First-principles data

Experiment gives CuSe3Br (Pmna) a volume of 24.80 Å³/atom (diffraction). r2SCAN+rVV10 predicts that CuSe₃Br in Pmna has an average volume per atom of 24.9 Å³/atom. LDA predicts that the magnesium zinc thorium nitride MgZnTh₂N₄ in Pmc2₁ has an average volume per atom of 13.2 Å³/atom. r2SCAN+D4 gives YBi₂O₃Cl₃ in P2₁/m an average volume per atom of 18.4 Å³/atom. r2SCAN gives the La-Cu-Sn compound LaCuSn in P6₃/mmc an average volume per atom of 25.1 Å³/atom. r2SCAN predicts that Rb₄(TeO₃)Te in P3m1 has an average volume per atom of 29.2 Å³/atom. Experiment gives ZrGa2 (Cmmm) a volume of 17.69 Å³/atom (diffraction). PBE predicts that the Zr-Ga compound ZrGa₂ in Fd3̄m has an average volume per atom of 17.4 Å³/atom. HSE06 gives Rb₂Li₂GeO₄ in P1̄ an average volume per atom of 15.2 Å³/atom. As measured, Sr2Ta2O7 (Cmc21) has a volume of 13.84 Å³/atom (diffraction). r2SCAN gives strontium pyrotantalate in Cmc2₁ an average volume per atom of 14.0 Å³/atom. r2SCAN+rVV10 gives KGeP in P6₃mc an average volume per atom of 24.8 Å³/atom. r2SCAN+rVV10 gives the sodium cadmium tin arsenide Na₂Cd₃SnAs₄ in Cm an average volume per atom of 24.6 Å³/atom. r2SCAN predicts that the Cu-Sn compound Cu₈Sn in I4/mmm has an average volume per atom of 12.6 Å³/atom. r2SCAN+rVV10 gives BaHPO₃ in R3m an average volume per atom of 14.3 Å³/atom. r2SCAN gives ScTiTaO6 in C2/m an average volume per atom of 11.4 Å³/atom. r2SCAN gives the lithium rhodium germanide Li₂RhGe in Fm3̄m an average volume per atom of 12.5 Å³/atom. r2SCAN gives W2Re in P-3m1 an average volume per atom of 15.5 Å³/atom. r2SCAN gives SrCd3Ge in I4mm an average volume per atom of 24.8 Å³/atom.